DFT results

* NaCe2Ag3S6 (C2/m): r2SCAN shifted to the HSE06 gap long-wavelength refractive index 3.03, high-frequency dielectric constant 9.17, index of refraction at 589 nm 3.33, long-wavelength birefringence 0.361, birefringence Δn at 589 nm 0.691, direct absorption edge (α = 1 μm⁻¹) 1.49 eV
* MoSe2 (P-6m2, No. 187): r2SCAN+rVV10 shifted to the HSE06 gap long-wavelength refractive index 3.53, high-frequency dielectric constant 12.5, index of refraction at 589 nm 4.27, long-wavelength birefringence 0.774, birefringence Δn at 589 nm 1.395, direct absorption edge (α = 1 μm⁻¹) 1.84 eV; vs measured: MoSe2 (2H, P63/mmc): electronic permittivity = 17.1 (in the basal plane, infrared reflectivity); MoSe2 (P63/mmc): refractive index = 4.22; MoSe2 (layered, uniaxial, P63/mmc): size of the birefringence = 1.44 (at 1550 nm, optically negative, spectroscopic ellipsometry)